DFT results

Within GGA-PBEsol, an ultrathin sheet of ScSbSeTe2 (remark: doubtful) is found to have an electron affinity of 4.0 eV. TiVO4 (space group Cmmm) was studied in GGA-PBE, where its volume per atom equals 10 A^3/atom. Within r²SCAN, Hf8Zr4AlGa3 (space group Fmm2) is found to have an enthalpy of formation of -0.2 eV atom⁻¹. Within r²SCAN, the (10-10) facet of SnGe (space group P-3m1) (slab thickness 11.1 Å, H-passivated) is found to have a surface energy γ relative to the bulk crystal and gas-phase H2 of 0.196 J/m2. Al substituting for Si in 3C-SiC (space group F-43m) (1 in 27) was studied in GGA-PBEsol (remark: doubtful: the moment doesn't fit the electron count, so bands are partly filled on this k-mesh), where its total spin magnetic moment of the cell equals 0.764 Bohr magnetons and its maximum site-projected spin moment equals 0.042 Bohr magnetons. andalusite (Al2SiO5) was studied in GGA-PBE, where its enthalpy of formation equals -3.0 eV atom⁻¹. In experiments on it, the formation enthalpy is -2592 kJ/mol (298 K, NIST-JANAF thermochemical tables). Within r²SCAN, ZrPbGeSiO8 (space group I-4) is found to have an energy relative to the composition-weighted average of Zr2GeSiO8 and Pb2GeSiO8 in their I-4 forms of -5.777 meV per atom. Within PET-OMat-S (machine-learned potential), YAlSc8N10 (space group Cmmm) is found to have a polycrystalline shear modulus in the Voigt-Reuss-Hill approximation of 144.9 GPa, an E_Hill of 346.6 GPa, a maximum zone-centre vibrational frequency of the computational cell of 629.9 1/cm, an energy relative to the composition-weighted average of YSc4N5 and AlSc4N5 in their I4/mmm forms of 23.33 meV per atom, a ν_VRH of 0.196 and a v_L (polycrystal) of 9.344 km/s. Within GGA-PBE, neutral antisite Al on the Cu sublattice (Al_Cu) (site 2 of 2) in Cu3Al (space group P4/mmm) (32-atom supercell) is found to have a N(E) within ~0.4 eV of E_F of 0.285 states/eV per atom. The (010) facet of Ge2SiC3 (space group Cm) (8.0 Å slab) was studied in GGA-PBE, where its average nearest-neighbor distance ⟨d_NN⟩ equals 1.731 Å, its vertical distance between the film's topmost and bottommost nuclei equals 7.118 Å and its min. internuclear distance equals 1.318 Å. Within r²SCAN, the (11-20) facet of AlCu (space group P-6m2) (8.3 Å slab) is found to have a surface energy per unit area of 1.2 J/m2. Sn substituting for Ga (Sn_Ga) (site 1 of 2) in GaAlN2 (space group P3m1) (x_Sn = 12.5%) was studied in LAK, where its computed max. energy gap near E_F equals 3.026 eV and its computed energy of the lowest unoccupied state relative to the highest occupied state equals 0.000 eV.